GaAl2B3N6 [Cm], uniaxial [010] strain of +0.75% by PBE0@PBE => calculated band gap 3.69 eV
CsCl-type CsI by DFT (PBE) => calculated band gap 3.69 eV [lab value: band gap = 6.37 eV]
Rb6OBr4 [R-3c] by HSE06@PBE => calculated band gap 3.06 eV
Ni2OSCl2 [Pmm2] by rev-vdW-DF2 => calculated band gap 0.00 eV
MgZnO2 [Ima2], ε = +2.25% along [010], all other strain components zero by DFT (PBEsol) => calculated band gap 1.65 eV [lab value: MgZnO2 (alloy, P63mc): band gap = 4.5 eV (film)]
SrCoNO2 [P4/mmm], uniaxial [110] strain of +1.6% by DFT (PBEsol) => calculated band gap 0.00 eV
HfTiN [Pmn2_1], +2.4% equibiaxial strain in (010) by DFT (PBE) => calculated band gap 0.00 eV
FeSnF4 [Cmmm] by HSEsol => calculated band gap 2.65 eV
NbNO [I41md] by HSE06@PBE => calculated band gap 2.46 eV [lab value: NbNO (P21/c): optical gap = 2.1 eV (at an unstated temperature, on a film)]
MnFe2 [Fmmm], +1.6% equibiaxial strain in (010) by DFT (PBE) => calculated band gap 0.00 eV
InGa3Te4 [P3m1] by r²SCAN+rVV10 => calculated band gap 0.38 eV
SnGe2SiO8 [Cmm2] by DFT (PBEsol) => calculated band gap 1.34 eV
NbPtS4 [P2/m], P = 2 GPa by DFT (PBE) => calculated band gap 0.00 eV
Al8P5As3 [Pm], with the lattice vectors of Ga8P5As3 by HSE06@PBE => calculated band gap 2.45 eV
cubic PbTiO3 [Pm-3m], started as Pm-3m by GW (G0W0 from PBE) => calculated band gap 2.83 eV
Si2CO6 [C2] by PBE0@PBE => calculated band gap 9.22 eV